Calculated properties

Compound  Symmetry  Case  Functional  Remark  Result  experimental value
barium magnesium fluoride BaMgF4  R-3m  -  r²SCAN0  -  theoretical lowest direct bandgap 9.082 eV  BaMgF4 (Cmc21): optical gap 9.5 eV (absorption onset from transmission and excitation spectra)
niobium carbide Nb4C3  R-3m  uniaxially strained by -0.5% along [11-20]  MACE-MPA-0 (machine-learned potential)  doubtful: the cells may differ in a second way, such as a distortion that only some of them made, so their differences needn't come from the stated change  volume per atom 12.6 A^3/atom  -
SrHfO3  P4/mbm  -1.5% uniaxial strain along [110]  r2SCAN  -  total energy per atom referenced to zero strain 2.982 meV/atom; σ (uniaxial, tension positive) -4.515 GPa  -
NbCoCu intermetallic  Imma  uniaxial strain ∥ [001]: +2.4%, transverse dimensions constant  r2SCAN  -  average nearest-neighbour interatomic distance 2.531 angstrom; shortest bond length from Nb to its first coordination sphere 2.811 angstrom; distance from niobium to the furthest atom in its first coordination sphere 2.995 angstrom  -
platinum cobalt nickel silicide Pt2CoNiSi8  R3m  -  RPBE  doubtful: it includes the strain energy of another functional's geometry  ΔHf -0.36 eV/atom  -
Sr2ZrHfO6  Amm2  -  HSE06@PBE  -  theoretical lowest direct bandgap 5.743 eV  -
SiO2  I4/mmm  uniaxially strained by -1% along [100]  PBEsol  -  volume per atom 17.6 A^3/atom  unstrained SiO2 (P3221): volume 12.56 Å³/atom (diffraction)
InAl3P2As2  Pm  under biaxial strain of +1.6% in the (001) plane  PBE  -  hole conductivity effective mass (directional harmonic mean) 0.206 m_e; total energy per atom referenced to zero strain 5.436 meV/atom; mean in-plane stress σ∥ (positive = tensile) 2.284 GPa  -
CaMgMn2Bi4  Pmm2  at 6 GPa  PBEsol  -  near-Fermi-level density of states (DOS, window half-width ≈ 0.2 eV) 0.521 states/eV per atom; largest atomic spin magnetic moment 3.260 Bohr magnetons  -
Ni4SiGe3  Pm  uniaxially strained by +0.5% along [100]  PBE  -  near-Fermi-level density of states (DOS, window half-width ≈ 0.2 eV) 0.290 states/eV per atom; total energy per atom referenced to zero strain 0.148 meV/atom; σ (uniaxial, tension positive) 0.768 GPa  -
iron cobalt indium silicide Fe2Co4InSi  R-3m  under biaxial strain of +2% in the (0001) plane  PBE  -  volume per atom 12.6 A^3/atom  -
InPO4  P3_121  -  HSE06@PBE  -  theoretical band gap Eg 5.00 eV  InPO4 (orthorhombic, Cmcm): band gap 4.5 eV
SrAl2ZrO6  I-42m  -  rSCAN  -  volume per atom 10.1 A^3/atom  -
Ti2Pt3Se10  P-3m1  +2.4% biaxial strain in the (0001) plane  optB88-vdW  doubtful  near-Fermi-level density of states (DOS, window half-width ≈ 0.4 eV) 0.318 states/eV per atom  -
titanium oxide TiO2  P3_221  under biaxial strain of +1.6% in the (0001) plane  r2SCAN  -  total energy per atom referenced to zero strain 2.216 meV/atom; mean in-plane stress σ∥ (positive = tensile) 1.139 GPa  -
lanthanum indium chloride La3In4Cl  I4/mcm  under biaxial strain of -4.5% in the (100) plane  PBEsol  -  lattice parameter c 11.12 angstrom; ρ_calc 7.442 g/cm^3; average nearest-neighbour interatomic distance 2.858 angstrom; shortest bond length from Cl to its first coordination sphere 2.779 angstrom; distance from chlorine to the furthest atom in its first coordination sphere 3.389 angstrom; perpendicular strain ε⊥ along the (100) normal 3.029 %  -
GdLiAl3 intermetallic  I4mm  fixed GdCuAl3 cell  PW91  -  theoretical band gap Eg 0.00 eV  -
La2Si2O7  Fd-3m  uniaxially strained by -1.6% along [001]  HSE06  -  theoretical band gap Eg 5.50 eV  -
HfRe intermetallic  P-6m2  -  PBE  -  near-Fermi-level density of states (DOS, window half-width ≈ 0.4 eV) 0.887 states/eV per atom  -
TaNbSe5  Amm2  -  LDA  doubtful: it includes the strain energy of another functional's geometry  ΔHf -0.36 eV/atom  -
w-BN  P6_3mc  under biaxial strain of -1.2% in the (0001) plane  PBE  -  unit-cell parameter a 2.523 angstrom; lattice parameter c 4.228 angstrom; ρ_calc 3.537 g/cm^3; average nearest-neighbour interatomic distance 1.550 angstrom; shortest bond length from N to its first coordination sphere 1.550 angstrom; distance from nitrogen to the furthest atom in its first coordination sphere 1.582 angstrom  unstrained BN (wurtzite (B4), P63mc): a = 2.55, c = 4.215 Å (X-ray powder diffraction); unstrained BN (wurtzite, P63mc): density 3.48 g/cm³ (300 K)
cesium gold gallium iodide Cs2AuGaI6  P4/mmm  -  r2SCAN  doubtful  near-Fermi-level density of states (DOS, window half-width ≈ 0.2 eV) 0.116 states/eV per atom  -
yttrium chloride Y2Cl3  C2/m  under biaxial strain of +3.6% in the (001) plane  r2SCAN  -  theoretical band gap Eg 0.85 eV  Y2Cl3 (C2/m): optical gap 1.14 eV (at room temperature, from optical reflectance, on a pressed powder)
niobium tantalum carbide NbTaC2  P4/mmm  -  PET-OMat-S (machine-learned potential)  -  volume per atom 11.3 A^3/atom  -
lanthanum aluminum tantalum oxide LaAlTa2O8  C2  under biaxial strain of +2% in the (100) plane  PBE  -  unit-cell parameter a 6.641 angstrom; unit-cell parameter b 12.05 angstrom; lattice parameter c 5.077 angstrom; ρ_calc 6.513 g/cm^3; average nearest-neighbour interatomic distance 1.942 angstrom; shortest bond length from Ta to its first coordination sphere 1.927 angstrom  -
magnesium tin nitride MgSnN2  P3m1  -  PET-OMat-S (machine-learned potential)  -  compression modulus 111 GPa  -
GeSi9  R3m  -  WC  -  volume per atom 20.6 A^3/atom  -
fluorite-type NiSi2  -  +2% biaxial strain parallel to (111), zero out-of-plane strain  SevenNet-l3i5 (machine-learned potential)  -  total energy per atom referenced to zero strain 9.945 meV/atom; mean in-plane stress σ∥ (positive = tensile) 5.601 GPa  -
gallium aluminum oxide Ga3AlO6  Cm  [100]–[010] shear strain: +3%  PBE  doubtful  hole conductivity effective mass (directional harmonic mean) 3.402 m_e  -
lead zinc sulfide PbZnS2  R-3m  -  PBE  doubtful: the gap is so narrow that the bands may be inverted  effective mass of electrons 0.21 m_e  -
tantalum manganese boride TaMnB4  R3m  under biaxial strain of +2% in the (0001) plane  MACE-MPA-0 (machine-learned potential)  -  volume per atom 9.1 A^3/atom  -
FeB-type TiSi  Pnma  -3.6% uniaxial strain along [010], other dimensions held  SevenNet-0 (machine-learned potential)  -  total energy per atom referenced to zero strain 13.12 meV/atom; σ (uniaxial, tension positive) -8.321 GPa  -